Formula & Symmetry & System & Method & Calculated E_gap [eV] & observed \\
\hline
silicon carbide (SiC) & P-6m2, hexagonal & uniaxial strain ε = -2% along [0001] & evGW0@r2SCAN & 2.53 & unstrained SiC (6H): band gap = 3.02 eV (below 5 K) \\
rutile tin dioxide & P4_2/mnm, tetragonal & +2% (100) biaxial strain & HSE06 hybrid DFT & 2.56 & unstrained SnO2 (tetragonal, P42/mnm): band gap = 3.6 eV \\
ScCdSn & Cmcm, orthorhombic & - & HSEsol & 0.00 & - \\
ordered Mg0.75Hg0.25Te & P-43m, cubic & - & SCAN+rVV10 & 1.39 & - \\
ordered Si0.5Ge0.5 & P-4m2, tetragonal & uniaxial strain ε = +1% along [100] & HSE06 hybrid DFT & 0.91 & Si0.5Ge0.5 (alloy, amorphous): optical gap = 1.43 eV (film, hydrogenated a-Si,Ge:H, about 50 at.% Ge, magnetron sputtered, Tauc plot) \\
scheelite-type calcium molybdate & I4_1/a, tetragonal & - & GW (G₀W₀@HSE06) & 5.90 & band gap = 3.87 eV (powder, optical band gap) \\
HfTiVN3 & P3m1, trigonal & +1.6% (0001) biaxial strain & HSE06 hybrid DFT & 0.00 & - \\
LaSc2LuO6 & P3m1, trigonal & - & WC & 3.40 & - \\
Ge4SnSe3Te2 & R3m & - & r2SCAN meta-GGA & 0.48 & - \\
BiSb3S4Se2 & Cm & - & HSE06+D3(BJ) & 0.54 & - \\
Co3Ir3Ni2Si4 & I-42m, tetragonal & - & vdW-DF3-opt1 & 0.00 & - \\
Cd2MgZn3S6 & P1, triclinic & - & MVS & 2.97 & - \\
La3NOS2 & C2/m & +2.25% shear strain between [100] and [010] & r2SCAN+D4 & 2.28 & - \\
Ag2CdSnSTe3 & Cm, monoclinic & - & r2SCANh & 0.64 & - \\
Ga4AlP2Bi3 & R3m, rhombohedral & - & HISS & 0.00 & - \\
nickel metaphosphate (NiP2O6) & C2/m, monoclinic & - & LC-ωPBE & 10.93 & - \\